First-principles data

- KTiF4 (space group Pnma): r2SCAN+U ρ 2.91 g/cm3, formation energy with respect to competing phases -21 meV/atom
- NiMgLaN3 (space group P2_1/m, #11): r²SCAN net magnetic moment μ 0.00 μB per atom
- TaRuHfO7 (space group Immm, #71): r2SCAN+rVV10 enthalpy of formation -2.48 eV atom⁻¹
- Y2Si3O3N4 (space group P-421m): r²SCAN net magnetic moment μ 0.00 μB per atom
- Y3Au2Ga9 (space group Immm): r²SCAN cell volume per atom 18.8 A^3/atom
- Lu2CoRu3 (space group R-3m), (0001) surface: r²SCAN workfunction 2.89 eV
- In7Si (space group P2_1/m, #11): r²SCAN ρ 6.57 g/cm3, E_coh 2.68 eV atom⁻¹, density of states at the Fermi energy 0.34 per eV per atom
- parkerite (Bi2Ni3S2): derived from a Pourbaix diagram (r2SCAN, with tabulated energies of ions and oxides) highest energy above the Pourbaix hull per Ni atom at pH 14 for potentials from −0.2 to 0.2 V 0.24 eV